Computed values

rhombohedral ZnNiC<sub>2</sub>O<sub>6</sub> (R-3) by DFT-PBE → ΔH<sub>f</sub> -1.3 eV/atom
rhombohedral ordered AlSe<sub>0.5</sub>S<sub>0.5</sub> (R3m), at p = 4.5 GPa by DFT (LDA) → electron effective mass m* 0.36 mₑ
orthorhombic Hf<sub>2</sub>SnSiO<sub>8</sub> (Imm2) by DFT-PBE → electron effective mass m* 0.47 mₑ
trigonal CoPtCu (P3m1) by optB88-vdW (remark: not the ground state) → mean atomic volume 13 Å^3/atom
trigonal CaMg<sub>2</sub>Bi<sub>2</sub> (P-3m1), ε<sub>biax</sub> = +1% in the (0001) plane by WC → frequency of the lowest Γ-point optical mode (negative values denote imaginary frequencies) 55.93 cm-1
triclinic Ti<sub>3</sub>WO<sub>8</sub> (P1) by DFT-PBE → ρ 6.238 g cm⁻³, mean nearest-neighbor separation 1.974 angstrom, cell length a 4.905 angstrom, unit-cell edge length b 4.927 angstrom, lattice parameter c 5.117 angstrom, mean distance d<sub>avg</sub> of the 7 nearest atoms from the Ti site 2.058 angstrom
BaSrRu2O6 (Amm2), +1.5% biaxial strain in the (100) plane by DFT-PBE → longest O–neighbour distance in the first coordination sphere 2.094 angstrom, strain perpendicular to the (100) plane -0.836 %
hexagonal ZrMoN<sub>2</sub> (P-6m2), ε<sub>biax</sub> = -1% in the (10-10) plane by DFT-PBEsol (remark: doubtful) → ⟨v<sub>F</sub>⟩ 2.695 10⁵ m/s
orthorhombic Ba<sub>2</sub>ZrTiO<sub>6</sub> (Pmm2), +1.6% [100] uniaxial strain, lateral dimensions fixed by DFT-PBEsol → mean nearest-neighbor separation 2.146 angstrom, d<sub>min</sub>(O–first shell) 1.817 angstrom, longest O–neighbour distance in the first coordination sphere 2.121 angstrom
hexagonal Co<sub>2</sub>AgAu (P-6m2), +2.25% [1-100] uniaxial strain, lateral dimensions fixed by DFT-PBEsol → mean nearest-neighbor separation 2.700 angstrom, d<sub>min</sub>(Co–first shell) 2.692 angstrom, longest Co–neighbour distance in the first coordination sphere 2.757 angstrom
corundum-type In<sub>2</sub>S<sub>3</sub>, ε<sub>biax</sub> = -1.5% in the (11-20) plane by PET-OMat-S (machine-learned potential) → mean atomic volume 23 Å^3/atom [experiment: unstrained In2S3 (R-3c): volume 21.83 Å³/atom (diffraction)]
HfSTe, freestanding sheet, biaxially strained in plane by -1% by DFT (LDA) → calculated electronic band gap 0.0 eV